First-principles data

We ran r2SCAN on SiSn [R-3m] and found that its average DOS within approximately ±0.2 eV of the Fermi level is 0.190 states/eV per atom and its average v_F is 4.543 10⁵ m/s.
When ThCr2Si2-type LaCo2P2 is calculated with RPBE, the average DOS within approximately ±0.2 eV of the Fermi level is 0.708 states/eV per atom, the near-E_F spin polarization is 39.56 % and the highest spin moment of any atom is 0.408 μ_B. As measured, it has an ordered moment of 0.46 μB (single crystal, for Co, 2 K, spontaneous magnetisation per Co).
When In3Te2S [P-3m1] (-1.5% (0001) biaxial strain) is calculated with r2SCAN, the average DOS within approximately ±0.2 eV of the Fermi level is 0.400 states/eV per atom, the energy difference ΔE with respect to the unstrained lattice is 2.562 meV/atom and the mean in-plane stress σ_∥ (positive = tensile) is -1.053 GPa.
We ran RPBE on PtCoAl4 [I422] and found that its average DOS within approximately ±0.2 eV of the Fermi level is 0.577 states/eV per atom, its G_Hill is 36.58 GPa, its E_VRH is 99.40 GPa, its elastic stiffness coefficient c11 is 158.1 GPa, its elastic stiffness coefficient c12 is 136.4 GPa and its elastic stiffness coefficient c13 is 67.60 GPa.